DFT results

- α-VNaO3, (110) facet, 13.8 Å thin film: HSE06 avg. NN distance rNN 1.796 Å, separation of the film's two opposite outermost atomic planes 13.48 Å, shortest interatomic contact 1.607 Å
- HfZr4TiN6 (space group Pm), neutral Zr vacancy (site 4 of 4), 24-atom cell, from the pure elements: AM05 (remark: doubtful: it includes the strain energy of another functional's geometry) ΔEf 3.75 eV
- Zr4N4BrClI2 (space group Fmm2): BEEF-vdW (remark: doubtful) direction-averaged hole mass mh (harmonic mean) 0.470 m₀
- rhombohedral ScLuB2O6 (space group R-3), neutral O vacancy defect, 40 atoms per supercell, pure elements as reference: PBEsol ΔEf 6.60 eV
- rhombohedral SrMg2Rh intermetallic (space group R3m): PET-MAD-S 1.6 (machine-learned potential) elastic modulus C44 14.79 GPa, Hill-averaged Poisson ratio 0.310, longitudinal sound speed in the polycrystalline material 4.039 km s⁻¹, polycrystalline transverse sound velocity 2.120 km s⁻¹, Debye temperature from elastic constants 238.2 K
- orthorhombic ordered Ta0.5Nb0.5FeB (space group Amm2), Ru substitutional on Fe (next to 1 B, 4 Fe, 1 Nb and 4 Ta), 1/10 substitution: PBEsol substitutional energy 0.10 eV
- orthorhombic Y3Co3In intermetallic (space group Cmcm), Ga substitutional on In, 1/6 substitution: r2SCAN electronic density of states near the Fermi level (within about 0.4 eV) 0.805 states/eV per atom, spin polarization near EF -22.54 %, total spin magnetic moment of the cell 13.72 μ_B, maximum atom-resolved spin moment 1.350 μ_B
- monoclinic ordered K0.4Li0.6Br (space group C2/m), (010) facet, 4.2 Å thin film: HISS ionization potential (IP) 7.89 eV
- TaTi5C4Si2 (space group P-3m1), W substituting for Ti (site 1 of 3), 1 in 20: HSE06 electronic density of states near the Fermi level (within about 0.4 eV) 0.258 states/eV per atom
- monoclinic ordered TiTaGe1.5Si2.5 (space group C2), neutral Ti vacancy defect (next to 4 Ge, 6 Si and 4 Ta), 24 atoms per supercell, pure elements as reference: MS1 (remark: doubtful: it includes the strain energy of another functional's geometry) ΔEf 3.45 eV
- tetragonal hafnium vanadium nitride Hf4VN4 (space group I4/m), (100) facet, 13.8 Å thin film: HSE06 work function 2.48 eV
- Mn3N2 (space group I4/mmm): HSE06 maximum atom-resolved spin moment 3.490 μ_B [observed: ordered moment 3.4 μB (for Mn, 11 K, neutron powder diffraction)]
- tetragonal MgGa2 intermetallic (space group I4/mmm), (110) facet, 8.6 Å thin film: GAM work function 3.76 eV
- rhombohedral Al4CdP4Se (space group R3m), neutral antisite P on the Al sublattice (site 1 of 4), cell size N_atoms = 40: r2SCAN average outward displacement of the defect's nearest neighbors -0.021 Å, max. displacement of host atoms 0.124 Å
- triclinic calcium molybdenum nitride Ca2MoN3 (space group P-1), (001) facet, 11.8 Å thin film: HSE06 conduction band minimum below the vacuum level 2.47 eV
- triclinic Cu7GaAl4 intermetallic (space group P-1), (001) facet, 19.0 Å thin film: HISS (remark: doubtful: it includes the strain energy of another functional's geometry) γ_surf 1.13 J/m²